Within r2SCAN, LiPd2H2 (P-3m1) is found to have an average volume per atom of 9.8 A^3/atom.
Within r2SCAN, Rb5Lu3F14 (P4/mnc) is found to have an average volume per atom of 19.4 A^3/atom.
Within r2SCAN+rVV10, K3BAs2 (C2/c) is found to have an average volume per atom of 30.3 A^3/atom.
LiGe2BrCl2 (P-3m1) was studied in r2SCAN+D4, where its average volume per atom equals 26.9 A^3/atom.
In the lab, La3AgSiSe7 (P63) shows a volume of 24.16 Å³/atom (diffraction). La3AgSiSe7 (P63) was studied in r2SCAN+rVV10, where its average volume per atom equals 25.7 A^3/atom.
LaRuGeH (P4/nmm) was studied in r2SCAN, where its average volume per atom equals 17.3 A^3/atom.
SrCuGa (P-6m2) was studied in r2SCAN, where its average volume per atom equals 23.7 A^3/atom.
Within r2SCAN, ScRh3Be (Pm-3m) is found to have an average volume per atom of 14.1 A^3/atom.
As measured, Yb2Tl (Pnma) has a volume of 31.13 Å³/atom (diffraction). Within r2SCAN, Yb2Tl (P63/mmc) is found to have an average volume per atom of 28.7 A^3/atom.
Sr3Nd2Al2O9 (I4/mmm) was studied in r2SCAN+rVV10, where its average volume per atom equals 13.0 A^3/atom.
In the lab, CuAsSe (Pbcn) shows a volume of 21.29 Å³/atom (diffraction). CuAsSe (Pnma) was studied in r2SCAN, where its average volume per atom equals 21.4 A^3/atom.
Within r2SCAN+rVV10, Ag2GaSe2I (Cc) is found to have an average volume per atom of 27.7 A^3/atom.
Within r2SCAN, Li2Ca2(CO3)3 (R32) is found to have an average volume per atom of 11.7 A^3/atom.
Experimentally, K2MgH4 (I4/mmm) has a volume of 15.82 Å³/atom (diffraction). K2MgH4 (I4/mmm) was studied in r2SCAN, where its average volume per atom equals 15.5 A^3/atom.
LiAc2O2(PO4) (P2/c) was studied in r2SCAN+rVV10, where its average volume per atom equals 14.4 A^3/atom.
In experiments on LuAuGe (P63mc), the volume is 19.68 Å³/atom (diffraction). Within r2SCAN, LuAuGe (P63mc) is found to have an average volume per atom of 19.9 A^3/atom.
LiTi2In2 (I4/mmm) was studied in PBE, where its average volume per atom equals 18.9 A^3/atom.
Within r2SCAN, LuPdGa2 (Cmcm) is found to have an average volume per atom of 17.6 A^3/atom.
Within r2SCAN+rVV10, Zn2In2N3F (P-4m2) is found to have an average volume per atom of 14.0 A^3/atom.
Within r2SCAN, AgHg2AsBr2 (P21) is found to have an average volume per atom of 30.2 A^3/atom.
Within r2SCAN+rVV10, Tl3PO4 (trithallium phosphate) (P-3) is found to have an average volume per atom of 18.8 A^3/atom.
CH3NH3SnBr3 (Pm) was studied in r2SCAN+rVV10, where its average volume per atom equals 16.6 A^3/atom.
Measurements on K2PdBr4 (P4/mmm) find a volume of 33.79 Å³/atom (diffraction). Within r2SCAN, K2PdBr4 (dipotassium tetrabromopalladate) (P4/mmm) is found to have an average volume per atom of 34.1 A^3/atom.
Sc3Rh3SiP2 (P-62m) was studied in PBEsol, where its average volume per atom equals 14.9 A^3/atom.